Calculated properties

Ag2ZnSe4 (space group I4_1/a, No. 88), in the Ag2CdSe4 lattice by HSE06 → electronic density of states near the Fermi level (within about 0.4 eV) 0.219 states/eV per atom
VReP2 (space group P-3m1, No. 164) by r2SCAN-L → mean atomic volume 13.7 Å³ per atom
Sc2AsSe (space group P4/mmm) by TM → electronic density of states near the Fermi level (within about 0.2 eV) 0.389 states/eV per atom, ⟨v_F⟩ 6.323 10⁵ m/s
Mg5ZnO6 (space group P-6m2, No. 187), (11-20) in-plane biaxial strain of -1% by DD-r2SCANH → calculated energy band gap 6.04 eV
SrErIr4 (space group F-43m) by r2SCAN → wavenumber of the lowest-lying optical phonon at the Brillouin zone centre (negative if imaginary) 57.41 cm-1
Nb3As (space group Pm-3n, No. 223) by PBEsol → heat of formation -0.42 eV atom⁻¹
CoSn2 (space group I4/mcm), -1.5% uniaxial strain along [110] by HSE06 → electronic density of states near the Fermi level (within about 0.2 eV) 0.317 states/eV per atom, strain-induced change in total energy 2.642 meV atom⁻¹, uniaxial stress σ (positive in tension) -3.111 GPa
RbNaSb2S4 (space group C2) by MACE-MPA-0 (machine-learned potential) (remark: doubtful: it relaxed to a cell whose proportions differ from the given one's by over 8%) → heat of formation -0.68 eV atom⁻¹
Ti4RhCu (space group Cmmm, No. 65) by MACE-MPA-0 (machine-learned potential) → mean atomic volume 15.3 Å³ per atom
In2Al3As5 (space group R3m, No. 160) by PBEsol → wavenumber of the lowest-lying optical phonon at the Brillouin zone centre (negative if imaginary) 34.47 cm-1
TiCoGe (space group P-62m, No. 189), -3.6% uniaxial strain parallel to [11-20] by PBEsol → mean atomic volume 13.1 Å³ per atom
CaAgAs (space group F-43m, No. 216) by PBEsol → mean atomic volume 22.5 Å³ per atom [experimental value: CaAgAs (P-62m): volume 21.32 Å³/atom (diffraction)]
VTa2Mo (space group P4/mmm, No. 123) by PBEsol → electrical resistivity at 300 K 13.1 μΩ·cm
AlAsO4 (space group I4_1/amd, No. 141) by r2SCAN → highest phonon frequency at q = 0 for the cell used in the calculation 954.3 cm-1
NaBeAs (space group P-6m2), on the lattice of NaBeP by HSE06 → calculated lowest direct band-gap energy E_dir 1.857 eV
Cd2Sn2As2BiSb (space group C2, No. 5), at 2 GPa by r2SCAN → lattice constant a 14.00 angstrom, lattice parameter b 6.195 angstrom, lattice constant c 6.387 angstrom, crystal density 6.340 g/cm³, average nearest-neighbor distance 2.672 angstrom, minimum first-shell distance around Sn 2.638 angstrom
Mn3Fe5 (space group R32, No. 155) by HSE06 (remark: doubtful: the cell and its end members may not have kept one structure) → mixing enthalpy (reference states: Mn and Fe, both in space group Pm-3n) -588.6 meV atom⁻¹
Pd3Rh (space group Pm-3m, No. 221) by RPA@r2SCAN → heat of formation 0.06 eV atom⁻¹
PtNiCuAl3 (space group P4mm, No. 99) by r2SCAN+rVV10 (remark: doubtful) → ħω_p,c 5.099 eV
TaPt2 (space group Cmcm, No. 63), uniaxially strained by +1.5% along [100], zero transverse strain by HSE06 → wavenumber of the lowest-lying optical phonon at the Brillouin zone centre (negative if imaginary) 45.00 cm-1
Pt2Si2S5O (space group Cm, No. 8) by r2SCAN+rVV10 → mean atomic volume 19.5 Å³ per atom
InGa5N4As2 (space group P1) by PBEsol → heat of formation -0.22 eV atom⁻¹
NaLiPbGeS4 (space group I-4, No. 82) by HSE06 → crystal density 4.109 g/cm³, average nearest-neighbor distance 2.418 angstrom, lattice constant a 6.829 angstrom, lattice constant c 7.593 angstrom, average bond length from Li to its 4 closest atoms 2.423 angstrom, average bond length from Na to its 4 closest atoms 2.713 angstrom
Cs2Li2ZrSe4 (space group C222, No. 21) by r2SCAN+D3(BJ)-ATM (remark: doubtful: it includes the strain energy of another functional's geometry) → heat of formation -1.55 eV atom⁻¹
MoPt (space group Pmma), +3.6% shear strain between [010] and [001] by r2SCAN+SOC → electronic density of states near the Fermi level (within about 0.2 eV) 0.666 states/eV per atom, ⟨v_F⟩ 3.811 10⁵ m/s, strain-induced change in total energy 8.214 meV atom⁻¹, shear stress component 4.794 GPa
SiC (space group Cmmm, No. 65), (001) in-plane biaxial strain of +1.6% by r2SCAN+D3(BJ) → mean atomic volume 14.7 Å³ per atom [experimental value: unstrained SiC (R3m): volume 10.36 Å³/atom (diffraction)]
Sc2AlN3 (space group Immm, No. 71) by PBEsol (remark: without LO-TO splitting) → highest-frequency Γ mode without LO–TO splitting 624 cm-1
NiAl4 (space group I4/mmm) by r2SCAN → heat of formation -0.27 eV atom⁻¹
CaHg2Cd2S5 (space group Imm2, No. 44) by PET-OMAD-S (machine-learned potential) → heat of formation -0.70 eV atom⁻¹
Cd4SSe2Te (space group Amm2, No. 38) by HSE06 → calculated energy band gap 1.09 eV
InGaO3 (space group Cmc21) by HSE06+D3(BJ) → calculated energy band gap 3.40 eV [experimental value: InGaO3 (β-Ga2O3 type, C2/m): band gap 3.3 eV (approximate)]
YPd5Si (space group P4/mmm, No. 123) by OFR2 → electronic density of states near the Fermi level (within about 0.2 eV) 0.146 states/eV per atom